Computed values

Compound  Space group  System  Method  Remark  Top optical phonon [cm-1]  lab value
Al6P5As  P3m1, #156  in the Ga6P5As lattice  GGA-PBEsol  without LO-TO splitting  479  -
AlB2-type ZrB2  -  -  GGA-PBEsol  without LO-TO splitting  784  -
Pd3Ni3Mg2N2  P4mm  -  MACE-MPA-0 (machine-learned potential)  doubtful: it relaxed to a cell whose proportions differ from the given one's by over 8%; without LO-TO splitting  597  -
orthorhombic CaBr2  -  -  PBE+D3(BJ)  without LO-TO splitting  212  -
β-Si3N4  P6_3/m, #176  -2.4% biaxial strain in (0001), no Poisson relaxation  GGA-PBEsol  without LO-TO splitting  1093  unstrained Si3N4 (P63/m): highest zone-centre phonon = 1047 cm⁻¹ (Raman)
InCuO  Cmme, #67  -  SevenNet-0 (machine-learned potential)  without LO-TO splitting  662  -
InGa2Sb3  P3m1, #156  -  GGA-PBEsol  without LO-TO splitting  206  -
In2AlP2As  P3m1  -  PBE+D4  without LO-TO splitting  428  -
C  R-3m, #166  uniaxial [11-20] strain of +1%, laterally clamped  GFN1-xTB (tight binding)  without LO-TO splitting  1485  unstrained C (diamond, Fd-3m): highest zone-centre phonon = 1332 cm⁻¹ (single crystal, T2g, Raman)
HfMoN2  P3m1, #156  -  MACE-MPA-0 (machine-learned potential)  without LO-TO splitting  512  -
In3PAs2  P3m1, #156  uniaxial [0001] strain of +2%, laterally clamped  PET-OMat-S (machine-learned potential)  without LO-TO splitting  280  -
YCo6Ge6  P6/mmm, #191  -  PET-OMat-S (machine-learned potential)  without LO-TO splitting  335  -
NbP  I4_1md, #109  biaxially strained by -2% in the (001) plane  GGA-PBE  without LO-TO splitting  387  unstrained NbP (I41md): highest zone-centre phonon = 391 cm⁻¹ (single crystal, Raman at room temperature)
In5AlN6  Pmm2, #25  -  r²SCAN  without LO-TO splitting  675  -
ordered AlP0.25As0.75  Pmm2, #25  -  MACE-MPA-0+D3(BJ) (machine-learned potential)  without LO-TO splitting  404  -
La4N2S3  Pnnm, #58  -  GGA-PBE  without LO-TO splitting  502  -
FeSi-type CoSi  -  in the CoGe lattice  GGA-PBE  without LO-TO splitting  356  unstrained CoSi (P213): highest zone-centre phonon = 420 cm⁻¹ (single crystal, infrared reflectivity)
ZrTi2N3  P-3m1  at 2.5 GPa  GGA-PBEsol  without LO-TO splitting  598  -
TiWO5  I4mm  -  PET-OMAD-S (machine-learned potential)  without LO-TO splitting  1010  -
ordered In0.5Al0.5As  P-3m1, #164  in the GaAlAs2 lattice  r²SCAN  without LO-TO splitting  341  -
LiLaIn6  P4/mmm, #123  +3% uniaxial deformation along [110]  MACE-MPA-0 (machine-learned potential)  without LO-TO splitting  217  -
NbTi3O8  Immm, #71  -  PET-OMat-S (machine-learned potential)  without LO-TO splitting  683  -
LaSc2S4I  P4/mmm  -  r²SCAN  without LO-TO splitting  308  -
Sn2NF4Br  Pmmm  -  PET-MAD-S 1.6 (machine-learned potential)  without LO-TO splitting  809  -